According to r²SCAN, LaNiH4 (#63) has a volume per atom of 10 Å³ per atom.
According to r²SCAN, CaSc2B6 (#191) has a volume per atom of 11 Å³ per atom.
At the r2SCAN+rVV10 level, Ag2HgSnTe4 (#82) shows a volume per atom of 33 Å³ per atom.
According to r2SCAN+rVV10, Tl2S (P-3m1) has a volume per atom of 30 Å³ per atom. In the lab, it shows a volume of 28.71 Å³/atom (diffraction).
According to r²SCAN, Mn2Cu4InSn (#166) has a volume per atom of 15 Å³ per atom.
At the rev-vdW-DF2 level, TlOCN (Ima2) shows a volume per atom of 18 Å³ per atom.
At the r²SCAN level, Au3NbSe4 (P-43m) shows a volume per atom of 28 Å³ per atom.
At the r2SCAN+rVV10 level, LaSe2 (P4/nmm) shows a volume per atom of 26 Å³ per atom.
According to r2SCAN+rVV10, LiCuO2 (P41212) has a volume per atom of 9 Å³ per atom.
At the r²SCAN level, K5BN2Cl2 (#71) shows a volume per atom of 25 Å³ per atom.
According to r²SCAN, HfTcN (#129) has a volume per atom of 13 Å³ per atom.
At the GGA-PBEsol level, tetragonal Tl2201 shows a volume per atom of 16 Å³ per atom. In experiments on Tl2Ba2CuO6 (Cmce), the volume is 15.87 Å³/atom (diffraction).
According to r2SCAN+rVV10, Cs2I3Br (#12) has a volume per atom of 44 Å³ per atom.
At the r2SCAN+rVV10 level, RhTe (P63/mmc) shows a volume per atom of 20 Å³ per atom. In experiments on RhTe (P63/mmc), the volume is 19.51 Å³/atom (diffraction).
According to r²SCAN, BaSrMgTeO6 (#216) has a volume per atom of 13 Å³ per atom.
According to r²SCAN, Y2AgCd (#123) has a volume per atom of 25 Å³ per atom.
At the r²SCAN level, C1b MnNiSb shows a volume per atom of 17 Å³ per atom. In the lab, it shows a volume of 17.23 Å³/atom (diffraction).
At the r2SCAN+rVV10 level, Li2MgO2 (#164) shows a volume per atom of 8 Å³ per atom.
At the r²SCAN level, Hf3RuB4 (Pmmm) shows a volume per atom of 12 Å³ per atom.
At the GGA-PBEsol level, NiSnTe (F-43m) shows a volume per atom of 21 Å³ per atom.
According to r²SCAN, rubidium cadmium trifluoride (RbCdF3) (#148) has a volume per atom of 19 Å³ per atom.
At the r2SCAN+rVV10 level, CsZrI2F5 (#10) shows a volume per atom of 27 Å³ per atom.
At the GGA-PBEsol level, Ce6LuGa (#225) shows a volume per atom of 24 Å³ per atom.
According to r2SCAN+rVV10, K2TeSe3 (#62) has a volume per atom of 34 Å³ per atom.